Calculated properties

crystal	symmetry	case	method	remark	highest zone-center phonon frequency [cm⁻¹]	experiment
HgMg3Se4	P-43m	-	PET-OMAD-S (machine-learned potential)	without LO-TO splitting	287	-
InSb	Cmcm	+1.2% isotropic strain within the (010) plane	GGA-PBEsol	doubtful: it relaxed to a cell whose proportions differ from the given one's by over 8%; without LO-TO splitting	135	unstrained InSb (zinc blende, F-43m): highest zone-centre phonon 180 cm⁻¹ (Raman spectroscopy)
HgLi2GeS2Te2	Fmm2	-	r2SCAN meta-GGA	without LO-TO splitting	397	-
InAl3P3Sb	Amm2	-	SOGGA	without LO-TO splitting	401	-
M'-TaYO4	-	-	GGA-PBEsol	without LO-TO splitting	801	highest zone-centre phonon 818 cm⁻¹ (M' (modified monoclinic), powder, Raman-active modes only, Raman spectroscopy)
SbAlPAs	Cc	-	GGA-PBEsol	without LO-TO splitting	375	-
TaTi3Ge2	P-3m1	-	GGA-PBEsol	without LO-TO splitting	306	-
Ga3In2P2As3	Imm2	+1% isotropic strain within the (001) plane	PET-MAD-S 1.6 (machine-learned potential)	without LO-TO splitting	341	-
C15 Co2Ti	Fd-3m	under +3.6% shear between [001] and [110]	GGA-PBEsol	without LO-TO splitting	397	-
Mg3SSe2	Immm	at a pressure of 10 GPa	r2SCAN meta-GGA	without LO-TO splitting	318	-
V6Mo3ZnW2	Immm	-	MACE-MPA-0 (machine-learned potential)	without LO-TO splitting	256	-
hexagonal GaTe	-	under uniaxial strain of +2.4% in the [1-100] direction	DFT-LDA	without LO-TO splitting	291	GaTe (P63/mmc): highest zone-centre phonon 287.1 cm⁻¹ (film, micro-Raman)
TiO2-II	Pbcn	under uniaxial strain of +2.4% in the [010] direction	r2SCAN+D3(BJ)-ATM	without LO-TO splitting	823	unstrained TiO2 (rutile, P42/mnm): highest zone-centre phonon 826 cm⁻¹ (B2g, highest Raman-active mode)
HfScYMgO6	R3	-2.4% isotropic strain within the (0001) plane	r2SCAN meta-GGA	without LO-TO splitting	701	-
V2HfBaO8	P-3m1	-	PET-OMat-S (machine-learned potential)	without LO-TO splitting	951	-
MoTi3Hf2N6	P-3m1	-	PET-MAD-S 1.6 (machine-learned potential)	without LO-TO splitting	570	-
VCu2AuSe4	P-42m	-	PBEsol+U	without LO-TO splitting	336	-
GaOsNbBe	F-43m	-	r2SCAN meta-GGA	without LO-TO splitting	351	-
BaAsPN4	Cc	-	r2SCAN meta-GGA	without LO-TO splitting	1013	-
ZnCd2SeTe2	I-4m2	under +3.6% shear between [001] and [100]	r2SCAN meta-GGA	without LO-TO splitting	185	-
CsLuRuH6	F-43m	-	r2SCAN+D3(BJ)-ATM	without LO-TO splitting	1757	-
RhIr5Si4	C2/m	+3.6% isotropic strain within the (001) plane	PET-OMat-S (machine-learned potential)	without LO-TO splitting	430	-
AlAuPt2	P4/mmm	lattice parameters set to Pt2CuAl values	r2SCAN meta-GGA	without LO-TO splitting	261	-
PtFe3N	Pm-3m	-	GGA-PBEsol	without LO-TO splitting	626	-